Simulation summary

When trigonal Pb2 S1 Sn4 Te5 [P3m1] (-1.5% uniaxial deformation along [11-20]) is calculated with HSE, the average volume per atom is 31.8 Å^3/atom.

When monoclinic Ge4 Pd1 Pt3 Zr4 [Pm] is calculated with r²SCAN, the average volume per atom is 17.1 Å^3/atom.

When B19 VPt (+1.2% uniaxial deformation along [100]) is calculated with TM, the average volume per atom is 14.0 Å^3/atom. As measured, unstrained VPt (P4/mmm) has a volume of 14.08 Å³/atom (diffraction).

When monoclinic Ba2 Cs2 S1 Te2 [C2/m] is calculated with r²SCAN, the average volume per atom is 46.0 Å^3/atom.

We ran r²SCAN on Y3Ga3In2N8 [P2/m] and found that its average volume per atom is 12.7 Å^3/atom.

We ran CHGNet 0.3.0 (machine-learned potential) on cubic SrSnO3 [Pm-3m] (+3% biaxial strain in the (111) plane) and found that its average volume per atom is 14.4 Å^3/atom. Measurements on unstrained SrSnO3 (Pnma) find a volume of 13.07 Å³/atom (diffraction).

We ran GGA-PBEsol on orthorhombic Ag1 Sb1 Tl2 [Amm2] (at 2 GPa) and found that its average volume per atom is 26.2 Å^3/atom.

When Pb4CdSe5 [Immm] is calculated with HSE, the average volume per atom is 28.1 Å^3/atom.

When rhombohedral Sr4 Te3 [R-3m] (-0.8% uniaxial deformation along [1-100]) is calculated with MACE-MPA-0+D3(BJ) (machine-learned potential), the average volume per atom is 40.0 Å^3/atom.

We ran GGA-PBEsol on monoclinic Mo1 Pt4 Si6 W1 [Pm] ((001) biaxial strain, ε = -3%) and found that its average volume per atom is 14.1 Å^3/atom.

We ran PET-OMAD-S (machine-learned potential) on orthorhombic cadmium tin diarsenide (CdSnAs2) [Amm2] and found that its average volume per atom is 28.2 Å^3/atom.

When rhombohedral Mg1 Ni9 Y2 [R3m] ((10-10) biaxial strain, ε = +1.5%) is calculated with r²SCAN (remark: doubtful), the average volume per atom is 13.8 Å^3/atom.

We ran GGA-PBEsol on FeCo5Ga2 [I4/mmm] (+1% uniaxial strain along [100]) and found that its average volume per atom is 11.3 Å^3/atom.

When monoclinic C6H10Te6 [C2] (at 6 GPa) is calculated with rVV10, the average volume per atom is 13.0 Å^3/atom.

When monoclinic Ca2 K1 Pb2 Rb3 [Pm] is calculated with GGA-PBEsol, the average volume per atom is 49.4 Å^3/atom.

When tetragonal Rh2 Si2 U1 [I4/mmm] ((110) biaxial strain, ε = +2.4%) is calculated with GGA-PBEsol, the average volume per atom is 16.3 Å^3/atom. When unstrained Rh2 Si2 U1 (I4/mmm) is measured, the volume is 16.08 Å³/atom (diffraction).